When rock-salt strontium telluride (Fm-3m) is calculated with rVV10, the unit cell dimension a is 6.724 angstrom. When it is measured, a = 6.659 Å (powder, X-ray diffraction).

When LaAl (Cmcm) is calculated with HSE06, the formation energy is -0.49 eV/atom.

We ran r2SCAN on EuCdGeS4 (Ama2) and found that its spin contribution to the Eu magnetic moment is 6.78 μB.

When calcium magnesium silicide (CaMgSi) (Pnma) is calculated with BLYP, the formation energy is -0.48 eV/atom.

When 2H-molybdenum diselenide is calculated with r2SCAN+D4, the formation energy is -0.76 eV/atom. When it is measured, the formation enthalpy is -234.4 kJ/mol (298 K, fluorine combustion calorimetry).

When AuCu3-type LuPt3 is calculated with r2SCAN+D4, the unit cell dimension a is 4.040 angstrom. In the lab, it shows a = 4.027 Å (X-ray powder diffraction).

When zinc-blende aluminum phosphide is calculated with revPBE (remark: of the electrons alone, at long wavelengths), the index of refraction is 2.83 and the linear birefringence is 0.000. Experiment gives AlP (F-43m) a refractive index of 3.03 (near the band gap wavelength).

We ran rev-vdW-DF2 on α-bismuth oxide and found that its formation energy is -1.32 eV/atom. Experiment gives Bi2O3 (P21/c) a formation enthalpy of -573.9 kJ/mol.

When cubic perovskite barium titanate is calculated with BLYP, the theoretical bandgap is 1.73 eV. In experiments on it, the band gap is 3.41 eV (thermal gap from high-temperature equilibrium conductivity (above 600 C), conductivity minimum vs PO2).

We ran SCAN on tetragonal tungsten monoboride and found that its bulk elastic modulus is 367 GPa. Measurements on WB (I41/amd) find a bulk modulus of 381 GPa (powder, radial X-ray diffraction in a diamond anvil cell to 36 GPa).

When BaFe2Se3 (Pnma) is calculated with r2SCAN0, the theoretical bandgap is 2.22 eV. In experiments on it, the band gap is 0.25 eV (single crystal, 300 K, optical conductivity onset from reflectivity).

We ran r2SCAN+D3 on SrMg3SiN4 (I4_1/a) and found that its theoretical bandgap is 3.26 eV. As measured, it has a band gap of 3.9 eV (approximate).

We ran r2SCAN+D4 on 2H-tin disulfide (P-3m1) and found that its static dielectric constant is 13.0. Experimentally, it has a static permittivity of 17.8 (in the basal plane).

When cesium (Cs) (Fm-3m) is calculated with r2SCAN+D4, the cell volume per atom is 123.1 Å³ per atom. In the lab, Cs (Im-3m) shows a volume of 110.45 Å³/atom (5 K, diffraction).

When forsterite (magnesium orthosilicate) is calculated with MS2, the theoretical bandgap is 5.28 eV. In experiments on it, the band gap is 8.8 eV (forsterite, olivine, approximate).

When tetragonal bismuth oxybromide is calculated with r2SCAN, corrected for spin-orbit coupling, the theoretical bandgap is 2.27 eV. In experiments on it, the optical gap is 2.72 eV (powder, Kubelka-Munk plot, indirect (exponent 1/2), UV-vis diffuse reflectance).

When mullite-type Bi2Fe4O9 is calculated with r2SCAN (remark: in its own antiferromagnetic order), the magnetic moment per atom is 0.00 μB per atom.

When zircon-type yttrium chromate(V) is calculated with BLYP, the G_iso is 45.2 GPa, the E (polycrystalline average) is 120 GPa, the isotropic Poisson's ratio is 0.330, the second-order elastic constant C11 is 195 GPa, the second-order elastic constant C12 is 50.0 GPa and the second-order elastic constant C13 is 80.4 GPa.

When L12-ordered CoPt3 is calculated with vdW-DF2, the magnetic moment per atom is 0.74 μB per atom. Experimentally, it has a saturation moment per atom of 0.61 μB.

We ran revTPSS on L10 PtHg and found that its unit cell dimension a is 2.977 angstrom and its c-axis length is 3.862 angstrom. As measured, it has a = 2.971, c = 3.825 Å (diffraction).

When RbC8 (Fddd) is calculated with AM05, the cell volume per atom is 13.3 Å³ per atom.

When trirutile cobalt antimonate is calculated with B3LYP, the theoretical smallest valence-to-conduction band separation at the same k-point is 1.95 eV. Experimentally, it has an optical gap of 1.82 eV (powder, UV-visible spectroscopy).

We ran r2SCAN on strontium yttrium tantalate (Sr2YTaO6) (P2_1/c) and found that its ε_inf is 4.04.

We ran r2SCAN+rVV10 on β-CdTeO3 (Pnma) and found that its cohesive energy (Ec) is 3.77 eV/atom.

When cesium silver antimony chloride double perovskite (Fm-3m) is calculated with PBEsol, the cell volume per atom is 29.6 Å³ per atom. When it is measured, the volume is 30.32 Å³/atom (213 K, diffraction).

We ran PBE0 on half-Heusler hafnium nickel tin and found that its formation energy is -0.74 eV/atom.

When barium manganite (BaMnO3) (P6_3mc) is calculated with LDA, the maximum phonon frequency at Γ with the non-analytical term correction is 697 1/cm.

When B2 MgAg (Pm-3m) is calculated with revTPSS, the cell volume per atom is 17.8 Å³ per atom. When it is measured, the volume is 18.16 Å³/atom (diffraction).

We ran PBE on Mn3B4 (Immm) and found that its unit cell dimension a is 2.952 angstrom, its unit cell dimension b is 2.983 angstrom and its c-axis length is 12.654 angstrom. As measured, it has a = 2.96, b = 3.032, c = 12.86 Å (diffraction, on the paper's own axes).

When ordoñezite (zinc antimonate) is calculated with rVV10, the unit cell dimension a is 4.762 angstrom and the c-axis length is 9.511 angstrom. As measured, ZnSb2O6 (P42/mnm) has a = 4.67, c = 9.24 Å (ordoñezite).

When γ-tin nitride is calculated with rVV10, the second-order elastic constant C33 is 228 GPa, the second-order elastic constant C44 is 119 GPa and the second-order elastic constant C66 is 119 GPa.

When Si2ON2 (Cmc21) is calculated with PBE0, the theoretical bandgap is 7.33 eV.